Simulation summary

Compound  Space group  Case  Method  Remark  Result  measured
Fe2CrO4  Imma  -  r2SCAN+U  -  highest magnetic moment on any atom 3.72 μB; magnetization 0.31 T; ferromagnetic stabilization energy relative to the lowest competing magnetic order -142 meV per magnetic atom  Fe2CrO4 (Fd-3m): saturation moment per atom 0.286 μB
Cl1 O1 Y1  Pmmn  -  HSE06  -  calculated minimum direct band gap 6.51 eV  -
F6 Fe1 W1  P1̄  -  r2SCAN+U  -  theoretical density 5.29 g cm⁻³  -
Cl4 Cs2 F2 Re1  C2/m  -  r2SCAN+rVV10  -  highest magnetic moment on any atom 1.38 μB; magnetization 0.00 T; ferromagnetic stabilization energy relative to the lowest competing magnetic order -6 meV per magnetic atom  -
Rb2KVCl5  P4/mmm  -  GGA-PBEsol  -  theoretical density 2.84 g cm⁻³  -
Mn5 O6 Sr1  P31m  -  the learned potential PET-OMATPES  -  relative energy ΔE of the lowest-energy competitor found (crystal = 0, energies and relaxed geometries from the same ML force field) 23 meV per atom  -
Fe3VO6  Cm  -  r2SCAN+U+rVV10  the magnetic order is undecided  total magnetic moment per atom 0.30 μB per atom  -
Li1 Mn1 Na1 S2  P3m1  -  r²SCAN  -  mean atomic volume 18.9 Å3/atom  -
Lu1 O4 Sb1  Cmmm  -  GGA-PBE  -  formation energy -2.27 eV/atom  -
Cr1 Na2 O4  I4̄2d  -  r²SCAN  -  total magnetic moment per atom 0.00 μB per atom  -
Li1 Na1 Te1  P6̄2m  -  a fit to the RPA's screening (on r2SCAN's bands)  -  screening parameter 1.10 Å⁻¹  -
Mn3 Na2 P3 Rb1  P4/nmm  -  r²SCAN  -  mean atomic volume 20.9 Å3/atom  -
Na2 O5 Te2  C2/c  -  r2SCAN+rVV10  -  total magnetic moment per atom 0.00 μB per atom  -
Br4 Cl2 Rb2 Sn1  I4/mmm  -  HSEsol  -  calculated minimum direct band gap 2.63 eV; calculated energy gap including spin-orbit interaction 2.58 eV; theoretical density 3.94 g cm⁻³; decomposition energy (negative if stable) 4 meV per atom  -
Cr1 Ga1 Mg1 S4  Imma  -  HSE06  -  band gap narrowing due to parallel spin alignment (HSE06) 0.51 eV; HSE06 energy gap of the FM spin configuration 1.48 eV  -
Cr1 Mn1 O4  P2/c  -  r2SCAN+U  -  mean atomic volume 9.3 Å3/atom  Cr1 Mn1 O4 (Cmcm): volume 12.84 Å³/atom (298 K, diffraction)
Al1 Sb1 Sr1 Te4  P2₁  -  r²SCAN  -  mean atomic volume 35.3 Å3/atom  -
O8 Se2 Sr1 Tl2  R3̄m  -  r²SCAN  -  theoretical density 6.11 g cm⁻³; decomposition energy (negative if stable) -2 meV per atom; cohesive energy E_c 3.94 eV/atom  -
Br4 Cu1 Ga1  P4̄2c  -  HSE06  -  calculated VBM–CBM gap 3.11 eV  -
BaPb2F6  Immm  -  r²SCAN  -  ε_∞ (r2SCAN) 2.84  -
MnVO3  P-1  double counting: following, kelvin: 600  PBEsol+DMFT at 600 K  -  magnetic-ion share of the DOS at whichever edge of that gap has the smaller share 83 %  -
Ga1 I3 Si1  P2₁/m  -  r2SCAN+rVV10  -  mean atomic volume 35.7 Å3/atom  -
Be2 Ge1 Ti1  I4/mmm  -  r²SCAN  -  B_0 126 GPa  -
Cs2HfCl6  Fm-3m  -  HSEsol  -  mean atomic volume 31.3 Å3/atom  -
U2ON2  P3m1  -  r²SCAN  -  calculated VBM–CBM gap 0.00 eV  -
Bi2 Br3 Ca1 I1  P2₁/m  -  HSE06  -  calculated VBM–CBM gap 1.70 eV  -
Ni1 P1 Re1  Pnma  -  r²SCAN  -  total magnetic moment per atom 0.00 μB per atom  -
Cu2 O4 Zn1  Fd3̄m  double counting: following, kelvin: 600  PBEsol+DMFT at 600 K with no U on the anions, paramagnetic  -  paramagnetic DMFT band gap 0.0 eV; DMFT mass enhancement 1.4; Sommerfeld constant per formula unit calculated within DMFT 26.7 mJ/(mol K²); largest long-lived local moment along one axis in paramagnetic DMFT 0.3 μB; maximum root-mean-square z component of the instantaneous local moment in DMFT 0.89 μB  -
Y2CuCoO6  R-3  -  r2SCAN+rVV10  -  mean atomic volume 10.4 Å3/atom  -
Ag1 Tb1 Te2  P4̄2₁m  -  r2SCAN+rVV10  4f moments left out  total magnetic moment per atom 0.00 μB per atom  -
Br4 Cl1 Cs1 Sr2  I4/mcm  -  a fit to the RPA's screening (on r2SCAN's bands)  -  screening parameter 1.23 Å⁻¹  -
Mg2NI  P21/c  -  r²SCAN  -  calculated VBM–CBM gap 2.58 eV  -